{"formula": "Ba2Ni3Ga", "sg": "Pmm2", "xc": "r²SCAN", "formation energy [eV/atom]": 0.0}
{"formula": "RhTa", "sg": "P4/nmm", "xc": "PET-OMat-S (machine-learned potential)", "formation energy [eV/atom]": -0.4}
{"formula": "CsNa2Au3Bi2", "sg": "R-3m", "xc": "TASK", "computed band gap [eV]": 0.9}
{"formula": "D022 Pd3Ta", "xc": "RPA@r2SCAN", "formation energy [eV/atom]": -0.5, "expt.": "formation enthalpy = -144.4 kJ/mol (direct synthesis calorimetry at 1473 K)"}
{"formula": "RbSrTlCl6", "sg": "P312", "xc": "PBEsol", "bulk modulus [GPa]": 12}
{"formula": "Al4PAs3", "sg": "Amm2", "xc": "r²SCAN", "lattice constant a [Å]": 3.977, "lattice constant b [Å]": 7.955, "lattice constant c [Å]": 11.25, "density [g/cm³]": 3.394, "mean distance to the nearest neighbour [Å]": 2.416, "shortest distance from As to its first shell of neighbours [Å]": 2.437}
{"formula": "AlK2H5", "sg": "P4/mmm", "xc": "SevenNet-0 (machine-learned potential)", "volume [Å³/atom]": 15}
{"formula": "InBi2TeSe3Cl", "sg": "Cm", "xc": "r²SCAN", "formation energy [eV/atom]": -0.6}
{"formula": "Cu4RhCa", "sg": "F-43m", "xc": "r²SCAN", "volume [Å³/atom]": 14}
{"formula": "AlIn2P2Sb", "sg": "Cm", "xc": "PBEsol", "formation energy [eV/atom]": -0.2}
{"formula": "Ag2ZrSr", "sg": "P4/mmm", "xc": "vdW-DF2", "formation energy [eV/atom]": -0.1}
{"formula": "ZrLa2SrO6", "sg": "R-3", "xc": "LDA", "mean electron effective mass [m_e]": 0.54}
{"formula": "PbSnCd2PSb3", "sg": "P1", "xc": "PET-OMat-S (machine-learned potential)", "transverse speed of sound in a polycrystal [km/s]": 1.669, "elastic Debye temperature [K]": 171.1}
{"formula": "ZrSiO4", "sg": "I4_1/amd", "xc": "LDA", "volume [Å³/atom]": 11, "expt.": "volume = 10.95 Å³/atom (diffraction)"}
{"formula": "SnPdCa2", "sg": "P4/mmm", "xc": "HSE06", "remark": "doubtful", "density of states within about 0.2 eV of the Fermi level [states/eV per atom]": 0.319, "mean Fermi velocity [10⁵ m/s]": 7.343}
{"formula": "TiSnO4", "sg": "I-4m2", "xc": "r2SCAN+D3(BJ)-ATM", "energy of mixing from TiO2 and SnO2 in the I41/amd structure [meV/atom]": 40.20}